Calculated properties

Cs3Ca2USe6 in C2/m, no. 12
functional: r²SCAN+rVV10
Ca-site V_zz: 0.77 ×10²¹ V/m²
Ca quadrupolar asymmetry parameter η_Q: 0.28
magnitude of e²qQ/h at the Ca site: 0.757 MHz
highest Ca NQR frequency: 0.161 MHz

PdUSe3 in Pnma, no. 62
functional: r2SCAN meta-GGA
imaginary dielectric function ε_2 (interband only) at 0.5 eV: 13
imaginary dielectric function ε_2 (interband only) at 0.75 eV: 11
imaginary dielectric function ε_2 (interband only) at 1 eV: 12
imaginary dielectric function ε_2 (interband only) at 1.25 eV: 12
imaginary dielectric function ε_2 (interband only) at 1.5 eV: 11
imaginary dielectric function ε_2 (interband only) at 2 eV: 14

TiAgAl in Imma
functional: r2SCAN meta-GGA
Ti-site V_zz: -0.56 ×10²¹ V/m²
Ti quadrupolar asymmetry parameter η_Q: 0.98
magnitude of e²qQ/h at the Ti site: 3.37 MHz
highest Ti NQR frequency: 0.648 MHz
Ag-site V_zz: -3.81 ×10²¹ V/m²
Ag quadrupolar asymmetry parameter η_Q: 0.94

CuC6H8O4·2H2O in P-1, no. 2
functional: r²SCAN+rVV10
stiffness matrix element C11: 34.8 GPa
stiffness matrix element C12: 13.7 GPa
stiffness matrix element C13: 31.6 GPa
stiffness matrix element C22: 47.3 GPa
stiffness matrix element C23: 35.5 GPa
stiffness matrix element C33: 180 GPa

Zr4SbAs2P in P-6m2, no. 187, recoil-free γ-ray resonance absorption by antimony-121
functional: r2SCAN meta-GGA
δ_IS (Sb, rel. to InSb): 1.38 mm/s
antimony nuclear quadrupole coupling e²Qq: 1.36 mm/s
Sb-site V_zz: -3.10 ×10²¹ V/m²
Sb quadrupolar asymmetry parameter η_Q: 0.00

BaNiBiAs in P4/nmm
functional: r²SCAN+rVV10
Drude plasma energy ħΩ_p: 4.62 eV
Fermi velocity v_F (rms): 5.22 ×10⁵ m/s
resistivity–mean free path product (ρλ): 14.5 ×10⁻¹⁶ Ω m²
minimum plasma frequency: 1.11 eV
maximum Drude plasma frequency: 5.61 eV
resistivity–mean free path product along the best axis: 10.1 ×10⁻¹⁶ Ω m²

HfRhPt6 in P4/mmm, no. 123
functional: r2SCAN meta-GGA
resistivity–mean free path product along the worst axis: 11.1 ×10⁻¹⁶ Ω m²
transport spin polarization: 16 %

Zr4SiTe2 in I4/mcm, no. 140
functional: r2SCAN meta-GGA
imaginary dielectric function ε_2 (interband only) at 3 eV: 10
imaginary dielectric function ε_2 (interband only) at 5 eV: 13

KCuSe3 in C2/c, no. 15
functional: r²SCAN+rVV10
imaginary dielectric function ε_2 (interband only) at 0.5 eV: 30
imaginary dielectric function ε_2 (interband only) at 0.75 eV: 23
imaginary dielectric function ε_2 (interband only) at 1 eV: 16
imaginary dielectric function ε_2 (interband only) at 1.25 eV: 11
imaginary dielectric function ε_2 (interband only) at 1.5 eV: 9.3
imaginary dielectric function ε_2 (interband only) at 2 eV: 5.9

La12Ru2Pt5 in C2/m, no. 12
functional: r2SCAN meta-GGA
N(E_F): 0.86 per eV per atom

Mg2IrAg in P4/mmm
functional: r2SCAN meta-GGA
perceptual lightness L*: 82
CIELAB a*: 2
colour coordinate b*: 7
C* (CIELAB color): 7

La2Pd4Zn5 in Fmmm
functional: r2SCAN meta-GGA
La 5d electron count per atom (filled states): 2.4
band center ε_5d − E_F of occupied La states: -2.30 eV
La 4f electron count per atom (filled states): 0.2
band center ε_4f − E_F of occupied La states: -2.28 eV
Pd 4d electron count per atom (filled states): 9.4
band center ε_4d − E_F of occupied Pd states: -3.18 eV

calcium chromate in Cmcm, no. 63
functional: r2SCAN meta-GGA
Ca-site V_zz: -2.21 ×10²¹ V/m²
Ca quadrupolar asymmetry parameter η_Q: 0.29
magnitude of e²qQ/h at the Ca site: 2.18 MHz
highest Ca NQR frequency: 0.463 MHz
Cr-site V_zz: 0.33 ×10²¹ V/m²
Cr quadrupolar asymmetry parameter η_Q: 0.23
experiment: CaCrO4 (I41/amd): quadrupole coupling = 0.96 MHz (for Ca, for ⁴³Ca, by solid-state nuclear magnetic resonance, on a powder)

Ti5PtZn2 in I4/mmm
functional: r2SCAN meta-GGA
Ti 3d partial density of states at the Fermi level per eV per Ti atom: 1.06
Pt 5d partial density of states at the Fermi level per eV per Pt atom: 0.26
Zn 3d partial density of states at the Fermi level per eV per Zn atom: 0.021

ScPdAuGa in F-43m, no. 216
functional: r2SCAN meta-GGA
imaginary dielectric function ε_2 (interband only) at 0.5 eV: 87
imaginary dielectric function ε_2 (interband only) at 0.75 eV: 36
imaginary dielectric function ε_2 (interband only) at 1 eV: 24
imaginary dielectric function ε_2 (interband only) at 1.25 eV: 32
imaginary dielectric function ε_2 (interband only) at 1.5 eV: 18
imaginary dielectric function ε_2 (interband only) at 2 eV: 8.0

K2Fe(TeO4)2·2H2O in P-1, no. 2
functional: HSE06 hybrid DFT
maximum absolute local magnetic moment on Fe (atomic-sphere integration): 3.49 μB